Simulation summary

Within PBEsol, CuFeTa$_2$O$_7$ (C2, monoclinic) is found to have a ρ of 6.990 g/cc, a nearest-neighbor distance averaged over all atoms of 1.890 angstrom, a b lattice parameter of 8.358 angstrom, a c-axis length of 5.304 angstrom, a lattice angle β of the conventional cell of 102.5 ° and an average distance from the Ta site to its 4 nearest neighbors of 1.895 angstrom.

Within PBEsol, FeCoNi$_2$B$_2$ (Fmm2, orthorhombic) (ε_[010] = +1.2%, uniaxial) is found to have a N(E) within ~0.2 eV of E$_F$ of 0.940 states/eV per atom, a spin polarization ratio near the Fermi energy of -35.22 %, a maximum local spin moment of 1.847 μ_B, an energy difference ΔE with respect to the unstrained lattice of 0.887 meV/atom and a σ (uniaxial, tension positive) of 2.985 GPa.

BaSrTi2O6 (Fm-3m) was studied in PBE, where its calculated band gap equals 1.86 eV. As measured, Ba0.5Sr0.5TiO3 (alloy, Pm-3m) has an optical gap of 3.05 eV (film, spin-coated at 5500 rpm on Si, annealed at 850 C, Tauc plot from reflectance).

ordered CoP$_{0.5}$As$_{0.5}$ (Pmc2$_1$, orthorhombic) (-2.4% biaxial strain parallel to (001)) was studied in PBEsol, where its calculated band gap equals 0.00 eV.

Within PBEsol, Heusler VMn$_2$Al (remark: doubtful; without LO-TO splitting) is found to have a top zone-centre optical mode of 384 cm^-1.

Within PET-OMat-S (machine-learned potential), Re$_3$V$_3$Pt$_2$ (P$\bar{6}$m2, hexagonal) is found to have a volume per atom of 14.6 Å3/atom.

ordered CdSi$_{0.75}$Ge$_{0.25}$N$_2$ (P1, triclinic) was studied in LAK, where its average electron effective mass equals 0.29 m_0.

Within PBEsol, L10 CoNi (P4/mmm) is found to have a net spin moment of 1.14 μB/atom. In the lab, CoNi (Fm-3m) shows a saturation moment per atom of 1.2 μB (extrapolated to 0 K and infinite field, magnetic induction).

Within PBEsol, ordered Zr$_{0.5}$Ti$_{0.5}$O$_2$ (Cmmm, orthorhombic) is found to have a volume per atom of 11.5 Å3/atom.

Within PBE, magnesium carbonate (Pnma, orthorhombic) is found to have an average electron effective mass of 1.84 m_0.

Within LDA, Ti2Mo2C3Si (P63/mmc) (-2.4% biaxial strain in the (0001) plane) is found to have a N(E) within ~0.4 eV of E$_F$ of 0.458 states/eV per atom.

Within PBEsol, rhombohedral aluminum carbide is found to have a ρ of 2.973 g/cc, a nearest-neighbor distance averaged over all atoms of 1.966 angstrom, a cell parameter a of 3.339 angstrom, a c-axis length of 24.99 angstrom and an average Al-site bond length (first coordination sphere) of 2.042 angstrom. In the lab, it shows a density of 2.99 g/cm³ (theoretical density) and a = 3.338, c = 25.002 Å (powder X-ray diffraction).

SnZnO$_2$ (P4mm, tetragonal) was studied in rev-vdW-DF2, where its formation energy equals -1.27 eV atom⁻¹.

BaAl$_2$HfO$_6$ (Imm2, orthorhombic) was studied in SevenNet-0 (machine-learned potential), where its lowest ω$_{opt}$(Γ) (< 0 if imaginary) equals -183.5 cm^-1.

InGaN2 (P3m1) (-1.2% uniaxial strain along [0001]) was studied in PBEsol, where its volume per atom equals 13.3 Å3/atom.

Within rigid-ion Morse (force field), BaTiO3 (Amm2) (+3% uniaxial strain along [010]) (remark: doubtful) is found to have a volume per atom of 13.0 Å3/atom. In experiments on unstrained BaTiO3 (Amm2), the volume is 12.85 Å³/atom (diffraction).

niobium ditelluride (R3m, rhombohedral) (at 8 GPa) was studied in PBE+D3(BJ), where its cell parameter a equals 3.495 angstrom, its c-axis length equals 19.16 angstrom, its ρ equals 8.557 g/cc, its nearest-neighbor distance averaged over all atoms equals 2.738 angstrom and its average distance from the Te site to its 3 nearest neighbors equals 2.739 angstrom. In experiments on NbTe2 (hexagonal) at ambient pressure, the density is 7.6 g/cm³ (298 K).

ordered Ge$_{0.5}$Sn$_{0.5}$PbC (Imm2, orthorhombic) was studied in PET-MAD-S 1.6 (machine-learned potential), where its formation energy equals 0.96 eV atom⁻¹.

ZrTi$_2$VSi$_4$ (Pmm2, orthorhombic) was studied in r2SCAN, where its volume per atom equals 15.4 Å3/atom.

Within MACE-MPA-0 (machine-learned potential), Nb$_2$Si$_3$C$_5$ (R3m, rhombohedral) is found to have a lowest ω$_{opt}$(Γ) (< 0 if imaginary) of -34.22 cm^-1.

ordered GaSe$_{0.5}$S$_{0.5}$ (P$\bar{6}$m2, hexagonal) was studied in PBE+D4, where its formation energy equals -0.62 eV atom⁻¹.

Within PBEsol, Al3V3N8 (Pm) is found to have a volume per atom of 11.7 Å3/atom.

BaSnHf$_2$O$_6$ (P4/mmm, tetragonal) was studied in MACE-MPA-0 (machine-learned potential) (remark: without LO-TO splitting), where its top zone-centre optical mode equals 741 cm^-1.

ordered ZnS$_{0.8}$Se$_{0.2}$ (I$\bar{4}$m2, tetragonal) was studied in PBEsol+D3(BJ), where its formation energy equals -0.77 eV atom⁻¹.

Within PBEsol, Si$_5$C$_3$ (Pm, monoclinic) (ε_[100] = +2%, uniaxial) is found to have a calculated band gap of 0.00 eV.

ordered PtPdGe$_{0.5}$Si$_{1.5}$ (Pm, monoclinic) (+1% biaxial strain parallel to (001)) was studied in PBE, where its volume per atom equals 15.9 Å3/atom.

CaZrPt$_4$ (F$\bar{4}$3m, cubic) was studied in PBEsol, where its N(E) within ~0.2 eV of E$_F$ equals 0.553 states/eV per atom.

Within PBE, SnSi7Ge8 (Cm) is found to have a volume per atom of 22.8 Å3/atom.

Within r2SCAN, NbWAl$_{10}$ (R$\bar{3}$, rhombohedral) (ε_[0001] = -1%, uniaxial) is found to have a cell parameter a of 4.958 angstrom, a c-axis length of 26.09 angstrom, a ρ of 4.903 g/cc, a nearest-neighbor distance averaged over all atoms of 2.699 angstrom, a shortest Al–neighbor distance in the first coordination shell of 2.693 angstrom and a longest Al bond length in the first coordination shell of 2.932 angstrom.

Within PET-MAD-S 1.6 (machine-learned potential), tantalum carbide (P$\bar{6}$m2, hexagonal) (in the unit cell of TaN) (remark: without LO-TO splitting) is found to have a top zone-centre optical mode of 533 cm^-1.

Within PBEsol, ordered Sn$_{1.5}$Si$_{0.5}$C (Cm, monoclinic) is found to have a N(E) within ~0.2 eV of E$_F$ of 0.341 states/eV per atom.

Within PBEsol, YRu$_3$Si$_2$ (P6/mmm, hexagonal) (-3% biaxial strain parallel to (0001)) is found to have a calculated band gap of 0.00 eV.